{"formula": "TaMoRu3Pt3", "sg": "P-6m2, #187", "xc": "rev-vdW-DF2", "formation energy per atom [eV atom⁻¹]": -0.35}
{"formula": "pyrite-type cobalt phosphosulphide", "xc": "r²SCAN", "mean electronic dielectric constant ε∞": 17.05, "isotropically averaged refractive index n(λ → ∞)": 4.129, "birefringence (ne − no)": 0.000}
{"formula": "dicalcium cuprate", "sg": "Immm, #71", "case": "-1% uniaxial strain along [100]", "measured": "Ca2CuO3 (Immm): a = 3.259, b = 3.779, c = 12.239 Å (diffraction, on the paper's own axes); unstrained Ca2CuO3 (Immm): density 4.21 g/cm³ (single crystal, X-ray density)", "xc": "r²SCAN", "cell parameter a [Å]": 3.215, "lattice parameter b [Å]": 3.787, "c lattice constant [Å]": 12.12, "mass density [g/cc]": 4.315, "average nearest-neighbor distance [Å]": 2.048, "minimum first-shell distance around Cu [Å]": 1.894}
{"formula": "YbMn2Sb2", "sg": "P-3m1", "xc": "r2SCAN+SOC", "remark": "4f moments left out", "magnetic moment per atom [μ_B/atom]": 0.00}
{"formula": "Al7P2As3Sb2", "sg": "R3m, #160", "case": "+3% biaxial strain in the (10-10) plane, other dimensions held", "xc": "r²SCAN", "strain energy per atom [meV/atom]": 22.21, "⟨σ∥⟩ (tension positive) [GPa]": 4.644}
{"formula": "CdBeSSe", "sg": "Pmn2_1, #31", "case": "+2.4% biaxial strain in the (001) plane", "xc": "SevenNet-0 (machine-learned potential)", "atomic volume [Å³/atom]": 22.0}
{"formula": "BeHg2Zn2Se5", "sg": "I-4m2, #119", "case": "+2.4% uniaxial strain along [100]", "xc": "HSE", "remark": "without LO-TO splitting", "highest phonon wavenumber at q = 0 (without LO–TO splitting) [cm^-1]": 470}
{"formula": "Al2NP", "sg": "R3m", "case": "-3% biaxial strain in the (0001) plane", "xc": "r²SCAN", "lowest optical phonon frequency at Γ (imaginary shown as negative) [cm^-1]": 158.6}